First-principles data

DFT-r2SCAN run on tetragonal Mn2Pt [P4/mmm] finished: bulk modulus = 138 GPa
DFT-r2SCAN run on monoclinic B3HO5 [P2_1] finished: bulk modulus = 162 GPa
r²SCAN+U run on Mg12Cd2Zn4Ni3O21 [P-3m1] finished: bulk modulus = 175 GPa
DFT-r2SCAN run on cubic InLu3O [Pm-3m] finished: bulk modulus = 94 GPa
DFT-r2SCAN run on tetragonal MnPd8 [I4/mmm] finished: bulk modulus = 175 GPa
DFT-r2SCAN run on triclinic Cu7MgO14Rh6 [P-1] finished: bulk modulus = 172 GPa
r²SCAN+rVV10 run on tetragonal AsCdLaO [P4/nmm] finished: bulk modulus = 73 GPa
DFT-r2SCAN run on hexagonal AlC5Fe2Ti4 [P6_3/mmc] finished: bulk modulus = 213 GPa
DFT-r2SCAN run on tetragonal Ga2Li2Mn3Te8 [P-4] finished: bulk modulus = 27 GPa
DFT-r2SCAN run on tetragonal Ge4Mn3Sr2Zn [P-4m2] finished: bulk modulus = 62 GPa
DFT-r2SCAN run on D022 Pd3V finished: bulk modulus = 185 GPa; vs experiment: Pd3V (alloy, Fm-3m): bulk modulus 179.7 GPa (ultrasonic sound velocities at 10 MHz)
DFT-r2SCAN run on rhombohedral Co3Mg12Ru5 [R3] finished: bulk modulus = 95 GPa
DFT-r2SCAN run on cubic CoRhSnV [F-43m] finished: bulk modulus = 186 GPa
r²SCAN+U run on hexagonal cobalt(II) oxide [P6_3/mmc] finished: bulk modulus = 188 GPa; vs experiment: CoO (Fm-3m): bulk modulus 180 GPa
r²SCAN+U run on Ni4CoGeO8 [F-43m] finished: bulk modulus = 203 GPa
r²SCAN+rVV10 run on cubic antiperovskite AsCa3N finished: bulk modulus = 68 GPa
r²SCAN+U run on trigonal MoO6Ta2 [P-31m] finished: bulk modulus = 192 GPa
DFT-r2SCAN run on VReOsGe [F-43m] finished: bulk modulus = 296 GPa
r²SCAN+D4 run on Ge2As2Te5 [P-3m1] finished: bulk modulus = 28 GPa
DFT-r2SCAN run on rhombohedral Al3O7V [R3] finished: bulk modulus = 128 GPa
r²SCAN+rVV10 run on orthorhombic Cr2PdRb2Se4 [Fmmm] finished: bulk modulus = 25 GPa
r²SCAN+U run on orthorhombic Cr5F30HgSc5 [Amm2] finished: bulk modulus = 88 GPa
DFT-r2SCAN run on rhombohedral CuFeIr2 [R-3m] finished: bulk modulus = 249 GPa
DFT-r2SCAN run on hexagonal AlN2V [P6_3/mmc] finished: bulk modulus = 311 GPa